First-principles data

* monoclinic Zn2Cd2Se3Te (Cm): GGA-PBEsol V/N 26.4 A^3/atom
* trigonal ScGaNAs (P3m1): GGA-PBEsol V/N 17.9 A^3/atom
* Heusler SnCuRh2: GGA-PBEsol V/N 14.5 A^3/atom; vs expt.: volume 14.51 Å³/atom (diffraction)
* Ho3Ni3Sb4 (I-43d): GGA-PBE V/N 21.1 A^3/atom
* orthorhombic AlIn2Sb3 (Imm2): GGA-PBEsol V/N 32.6 A^3/atom
* tetragonal TiBaO3 (P4mm): PET-MAD-S 1.6 (machine-learned potential) V/N 12.9 A^3/atom; vs expt.: volume 12.85 Å³/atom (diffraction)
* orthorhombic RuPtGeSi (Pmn21): MACE-MPA-0 (machine-learned potential) (remark: doubtful: it relaxed to a cell whose proportions differ from the given one's by over 8%) V/N 15.2 A^3/atom
* BiNbO4 (Pnna): SevenNet-l3i5 (machine-learned potential) V/N 14.7 A^3/atom; vs expt.: volume 13.83 Å³/atom (diffraction)
* trigonal Al2Cu2Ag2Au3 (P3m1), at 1.5 GPa: PET-OMat-S (machine-learned potential) V/N 15.7 A^3/atom
* hexagonal GaInS2 (P-6m2), at 1.5 GPa: r2SCAN+D3(BJ)-ATM V/N 23.1 A^3/atom
* monoclinic NiTiSi4 (P2/c): SCAN V/N 13.2 A^3/atom
* SiGe (P63/mmc), -1.2% uniaxial strain along [11-20]: GFN1-xTB (tight binding) V/N 23.0 A^3/atom